According to r²SCAN, Bi$_3$Sr$_2$ (space group C2/m, monoclinic) has a volume of 36 Å³/atom. Experimentally, Bi3Sr2 (Pnna) has a volume of 35.03 Å³/atom (diffraction).
At the r²SCAN level, tellurium dioxide (space group C2, monoclinic) (remark: doubtful: it relaxed to a cell whose proportions differ from the given one's by over 8%) shows a volume of 16 Å³/atom. Experiment gives TeO2 (P41212) a volume of 14.70 Å³/atom (diffraction).